Computed values

TiSn (space group P6<sub>3</sub>/mmc, #194)
functional: PBEsol
formation energy: -0.15 eV per atom

ordered Sc<sub>0.5</sub>Ga<sub>0.5</sub>N (space group P1, #1)
functional: PET-OMAD-S (machine-learned potential)
energy of mixing from GaN and ScN in the F-43m structure: 52.46 meV/atom

CsRbCd<sub>2</sub>P<sub>2</sub> (space group P4mm, #99)
functional: GW (G₀W₀@PBEsol)
computed smallest direct gap: 1.097 eV

PbCdS2 (space group Pmn21), at 1 GPa
functional: r²SCAN
volume: 23.5 Å³ per atom

SrYIr<sub>4</sub> (space group F-43m, #216)
functional: PBEsol+U
volume: 18.1 Å³ per atom

Lu<sub>3</sub>Zr (space group Pm-3m, #221), lattice parameters set to Sc<sub>3</sub>Zr values
functional: r²SCAN
mean distance to the nearest neighbour: 3.245 Å
mean distance from the Lu site to its 12 nearest neighbours: 3.245 Å

Mo<sub>2</sub>Ru<sub>4</sub>AgAl (space group R-3m, #166)
functional: r²SCAN
volume: 14.5 Å³ per atom

SrZnB<sub>2</sub>O<sub>5</sub> (space group C2, #5)
functional: PBEsol
lowest optical phonon at the zone centre (negative if imaginary): 103.4 cm⁻¹
mean electronic relative permittivity: 3.087
long-wavelength refractive index (mean over directions): 1.757

Cs<sub>2</sub>Ga<sub>2</sub>BiAsO (space group Cm, #8)
functional: SevenNet-l3i5 (machine-learned potential)
transverse speed of sound in a polycrystal: 0.993 km/s
elastic Debye temperature: 104.4 K

CsK<sub>4</sub>CuO<sub>2</sub>S (space group P4/mmm, #123)
functional: MACE-MPA-0 (machine-learned potential)
elastic constant C44: 2.27 GPa
Poisson's ratio (Hill average): 0.343
longitudinal speed of sound in a polycrystal: 3.390 km/s
transverse speed of sound in a polycrystal: 1.657 km/s
elastic Debye temperature: 180.4 K

Al<sub>4</sub>Ge (space group I4/m, #87)
functional: MACE-MPA-0 (machine-learned potential)
elastic constant C44: 26.70 GPa
Poisson's ratio (Hill average): 0.367
longitudinal speed of sound in a polycrystal: 5.335 km/s
transverse speed of sound in a polycrystal: 2.445 km/s
elastic Debye temperature: 320.4 K

MnP-type NiSi, +1% (100) biaxial strain
functional: MS-PBEl
remark: doubtful
density of states within about 0.2 eV of the Fermi level: 0.232 states/eV per atom

TaTi2Al4 (space group I4/mmm)
functional: HSE06
formation energy: -0.33 eV per atom

LiZrIrSi (space group F-43m, #216)
functional: PBEsol
formation energy: -0.84 eV per atom

HfO<sub>2</sub> (space group C2/m, #12)
functional: vdW-DF3-opt2
volume: 14.5 Å³ per atom
measured: HfO2 (P21/c): volume 11.53 Å³/atom (diffraction)

Bi<sub>3</sub>AsS<sub>3</sub>Te<sub>3</sub> (space group Pm, #6)
functional: r²SCAN+D3(BJ)
remark: without LO-TO splitting
highest zone-center phonon: 235 cm⁻¹

B2Al2PAs3 (space group Cm)
functional: PBEsol
formation energy: -0.06 eV per atom

TaMoS3Te (space group P3m1), -2% biaxial strain in the (0001) plane
functional: r²SCAN+rVV10
remark: doubtful: a missing or small moment may come from starting with too little spin, or none
magnetic moment: 0.00 μB per atom

MgB<sub>2</sub>C<sub>2</sub> (space group I4/mcm, #140)
functional: PBEsol
formation energy: -0.02 eV per atom

BaAg2SnS4 (space group I222)
functional: optB88-vdW
computed smallest direct gap: 0.899 eV

Ta<sub>6</sub>W<sub>4</sub>CuRh (space group I4/mmm, #139)
functional: r²SCAN
volume: 16.4 Å³ per atom

chalcopyrite CdGeAs<sub>2</sub> (space group I-42d, #122), +2.4% shear, axes [001] and [110]
functional: B1WC
computed band gap: 0.38 eV
measured: unstrained CdGeAs2 (I-42d): band gap 0.57 eV

AlPdGa (space group P-6m2, #187)
functional: PBEsol
resistivity times mean free path, ρλ (in the basal plane): 11.69 10⁻¹⁶ Ω m²
resistivity times mean free path, ρλ (along c): 12.13 10⁻¹⁶ Ω m²

WRu<sub>3</sub> (space group Pmmn, #59)
functional: WC
density of states within about 0.2 eV of the Fermi level: 0.989 states/eV per atom

CN (space group Pnnm, #58), +1.6% (010) biaxial strain
functional: r²SCAN
lattice constant a: 4.000 Å
lattice constant b: 5.251 Å
lattice constant c: 2.404 Å
density: 3.421 g/cm³
mean distance to the nearest neighbour: 1.445 Å
shortest distance from N to its first shell of neighbours: 1.445 Å
measured: CN (Pnnm): a = 3.935 Å (single crystal, synchrotron single-crystal XRD, on the paper's own axes)

Ni4Mn3Cu (space group Fmm2)
functional: PBEsol
remark: doubtful
Poisson's ratio (Hill average): 0.286
longitudinal speed of sound in a polycrystal: 5.579 km/s
transverse speed of sound in a polycrystal: 3.057 km/s
elastic Debye temperature: 456.1 K

CoPt<sub>8</sub> (space group I4/mmm, #139), P = 5 GPa
functional: PBEsol
spin polarisation near the Fermi level: -33.38 %
largest spin moment on one atom: 2.092 μB

In<sub>2</sub>Al<sub>2</sub>N<sub>3</sub>P (space group Cm, #8)
functional: PET-MAD-S 1.6 (machine-learned potential)
formation energy: -0.59 eV per atom

Fr5CuO2Te (space group P4/mmm)
functional: HISS
computed smallest direct gap: 1.939 eV

Ca<sub>2</sub>CuSnN (space group P4/mmm, #123)
functional: r²SCAN+D3(BJ)
computed band gap: 0.00 eV

MgSn<sub>8</sub> (space group I4/mmm, #139), lattice parameters set to MgIn<sub>8</sub> values
functional: N12
remark: doubtful
density of states within about 0.2 eV of the Fermi level: 0.535 states/eV per atom

YZrN<sub>2</sub> (space group P4/mmm, #123)
functional: LDA
formation energy: -2.13 eV per atom